Calculations on D022 NbAl3 (space group I4/mmm) with DFT-r2SCAN yield a mean atomic volume of 15.7 Å³/atom. Calculations on Al3AsSb2 (space group P3m1, trigonal) (+1.5% uniaxial strain parallel to [0001]) with LAK yield a mean atomic volume of 28.6 Å³/atom. With DFT-PBEsol, we obtain for Al2PSb (space group P-4m2) (at 1 GPa) a mean atomic volume of 24.2 Å³/atom. With SevenNet-0 (machine-learned potential), we obtain for AlB2-type magnesium diboride a mean atomic volume of 9.6 Å³/atom. When MgB2 (P6/mmm) is measured, the volume is 9.68 Å³/atom (diffraction). Calculations on rock salt calcia (+1.6% uniaxial strain parallel to [111]) with rev-vdW-DF2 yield a mean atomic volume of 14.1 Å³/atom. In the lab, unstrained CaO (Fm-3m) shows a volume of 13.92 Å³/atom (300 K, diffraction). With DFT-PBEsol, we obtain for CoSbS (cobalt sulfoantimonide) (space group P213, cubic) a mean atomic volume of 15.9 Å³/atom. Experimentally, CoSbS (Pmn21) has a volume of 17.15 Å³/atom (diffraction). Calculations on VNb3N4 (space group P-6m2, hexagonal) with DFT-r2SCAN yield a mean atomic volume of 10.3 Å³/atom. With DFT-PBEsol, we obtain for HfPtSi (space group F-43m, cubic) (-1.2% (001) biaxial strain) a mean atomic volume of 18.2 Å³/atom. When unstrained HfPtSi (Pnma) is measured, the volume is 15.91 Å³/atom (diffraction). With DFT-PBEsol, we obtain for cubic barium difluoride a mean atomic volume of 19.5 Å³/atom. Experiment gives it a volume of 19.86 Å³/atom (diffraction). Calculations on MgGeN2 (magnesium germanium nitride) (space group R-3m, rhombohedral) (+3% (0001) biaxial strain) with PW91 yield a mean atomic volume of 10.2 Å³/atom. Calculations on AgIn (space group P-3m1, trigonal) with PET-OMAD-S (machine-learned potential) yield a mean atomic volume of 20.4 Å³/atom. With DFT-r2SCAN, we obtain for ordered Sn0.5Si0.5O2 (space group I-4, tetragonal) (-2.4% uniaxial strain parallel to [001]) a mean atomic volume of 17.8 Å³/atom. Calculations on CaMg2As2 (space group P-3m1, trigonal) with r2SCAN+D3(BJ) yield a mean atomic volume of 22.9 Å³/atom. Experimentally, it has a volume of 23.26 Å³/atom (diffraction). Calculations on alpha-Zr2N2S (+1% (0001) biaxial strain) with DFT-PBE yield a mean atomic volume of 14.9 Å³/atom. Measurements on unstrained Zr2N2S (P-3m1) find a volume of 14.43 Å³/atom (diffraction). Calculations on B2 CaCd (space group Pm-3m, cubic) with AM05 yield a mean atomic volume of 26.4 Å³/atom. With DFT-PBEsol, we obtain for MoIrCo2 (space group P4/mmm) a mean atomic volume of 12.3 Å³/atom.